First-principles data

Sc₂Cl₂IBr₃ (space group P1) by r2SCAN+D3(BJ) -> energy of formation -2.2 eV/atom
KCsSbH (space group P3m1) by BEEF-vdW (remark: doubtful) -> hole mass (harmonic mean over directions) 2.654 m_e
NaRbH₂I₄ (space group I222) by HSE06 (remark: without LO-TO splitting) -> top optical phonon 721 cm-1
C15 V₂Ta, +1.6% biaxial strain in the (111) plane by PET-MAD-S 1.6 (machine-learned potential) -> volume 15 Å³/atom; vs measured: unstrained V2Ta (Fd-3m): volume 15.29 Å³/atom (diffraction)
Sc3CoAl4 (space group Im-3m) by PBEsol+DMFT -> largest lasting moment of a d shell in the paramagnet 1.100 μB, largest instantaneous moment of a d shell 1.649 μB, mass enhancement of the quasiparticles 1.707
W₃TaNb₈ (space group C2/m) by r2SCAN -> volume 17 Å³/atom
SnInZr₂ (space group P4/mmm) by BLYP -> energy of formation -0.2 eV/atom
Bi₃S₃O₂ (space group I4/mmm), -3% uniaxial strain along [100] by r2SCAN+D3(BJ)-ATM -> volume 20 Å³/atom; vs measured: unstrained Bi3S3O2 (I4/mmm): volume 20.31 Å³/atom (diffraction)
Nb₇Ta₂ (space group C2/m), -2% biaxial strain in the (100) plane by PET-MAD-S 1.6 (machine-learned potential) -> volume 18 Å³/atom
MgGeN₂ (space group R3̄m), -2% biaxial strain in the (10-10) plane by HSE06+BSE -> refractive index at 589 nm with excitons 2.460
Cu₂AuZn₅ (space group I4/mmm) by r2SCAN -> energy of formation -0.1 eV/atom
cubic perovskite MoBaO₃ (space group Pm3̄m), +0.5% uniaxial strain along [001] by HSE06 -> volume 13 Å³/atom
TaSb4 (space group C2/c), on the lattice of VSb4 by HISS (remark: doubtful: it relaxed to a cell whose proportions differ from the given one's by over 8%) -> density of states within about 0.2 eV of the Fermi level 0.418 states/eV per atom
Zn₂HgS₃ (space group R3m) by PBEsol (remark: without LO-TO splitting) -> top optical phonon 336 cm-1
CaZn2WO6 (space group R3) by LDA -> theoretical band gap 2.8 eV
Sn₃Si₂C₃ (space group Fmm2), on the lattice of Ge3Si2C3 by PBEsol -> density of states within about 0.2 eV of the Fermi level 0.109 states/eV per atom
TaTl₂NaO₄ (space group Cm) by PBEsol -> transverse speed of sound in a polycrystal 1.266 km/s, elastic Debye temperature 159.0 K
AgZr₂Si (space group P4/mmm) by PET-MAD-S 1.6 (machine-learned potential) -> energy of formation -0.3 eV/atom
Zn₂TaSb (space group I4̄m2) by r2SCAN -> density of states within about 0.2 eV of the Fermi level 0.162 states/eV per atom, mean Fermi velocity 3.799 10⁵ m/s, Drude plasma energy (mean over directions) 2.575 eV, Drude plasma energy (in the basal plane) 2.793 eV, Drude plasma energy (along c) 2.071 eV, resistivity times mean free path, ρλ (mean over directions) 41.14 10⁻¹⁶ Ω m²
Zn₅Sc (space group F4̄3m) by r2SCAN (remark: without LO-TO splitting) -> top optical phonon 289 cm-1
B5N2As2Sb (space group R3m) by r2SCAN -> density 5.079 g/cm³, mean distance to the nearest neighbour 1.819 Å, lattice constant a 3.205 Å, lattice constant c 38.98 Å, mean distance from the N site to its 4 nearest neighbours 1.827 Å
AlAgO₂ (space group I4̄2d) by MS2 -> volume 13 Å³/atom; vs measured: AlAgO2 (P63/mmc): volume 11.09 Å³/atom (diffraction)
Sn₂GeSi (space group R3m) by PBEsol -> bulk modulus 55 GPa
ScNa₂CsP₂O₈ (space group P3̄m1) by r2SCAN (remark: without LO-TO splitting) -> top optical phonon 1175 cm-1
In₂P₂S₂Te₅Se (space group P1) by PBEsol (remark: doubtful) -> mean electronic relative permittivity 12.24, long-wavelength refractive index (mean over directions) 3.498
IrTa (space group Cmcm) by WC -> theoretical band gap 0.0 eV
Ga₂InAg₃O₆ (space group C2/m) by PBEsol -> transverse speed of sound in a polycrystal 2.420 km/s, elastic Debye temperature 347.3 K
CrCaF₆ (space group R3̄) by r2SCAN -> largest spin moment on one atom 1.724 μB
YMgNO (space group P4/mmm) by PBEsol -> mean electron mass 0.24 m_e
LiCu2SbS4 (space group I-42m) by RPA@r2SCAN -> energy of mixing from Cu3SbS4 and Li3SbS4 in the I-42m structure -6.314 meV/atom
TlKRb₂I₄ (space group P2/m), -2.4% uniaxial strain along [100] by HSE06 -> theoretical band gap 4.3 eV
HfNb₂C₃ (space group Immm) by HSE06 -> theoretical band gap 0.0 eV